Computed values

PET-OMAD-S (machine-learned potential) predicts that HfTiGe2 (R-3m) has an average volume per atom of 18.0 Å^3/atom.

MACE-MPA-0 (machine-learned potential) gives Ca₂LaCP (P4mm) (under 6 GPa pressure) an average volume per atom of 21.9 Å^3/atom.

GGA-PBEsol predicts that rhombohedral perovskite LaAlO₃ (uniaxial strain ∥ [112̄0]: +2.25%) has an average volume per atom of 10.9 Å^3/atom. Experimentally, unstrained LaAlO3 (R-3c) has a volume of 10.85 Å³/atom (diffraction).

GGA-PBEsol gives LuCo₄P₂ (lutetium cobalt phosphide) (P4₂/mnm) an average volume per atom of 11.8 Å^3/atom.

BLYP gives NaYAsBr (R3m) (under 2 GPa pressure) an average volume per atom of 27.4 Å^3/atom.

DFT-LDA gives ZnSe (zinc selenide) (P6₃/mmc) an average volume per atom of 18.0 Å^3/atom. Measurements on ZnSe (F-43m) find a volume of 22.76 Å³/atom (diffraction).

PBE+U gives wolframite-type MnReO4 (P2/c) an average volume per atom of 11.9 Å^3/atom.

GGA-PBE predicts that LaYAl₂O₆ (lanthanum yttrium aluminum oxide) (R32) (biaxial ε_∥ = -2.4%, (0001) plane) has an average volume per atom of 10.4 Å^3/atom.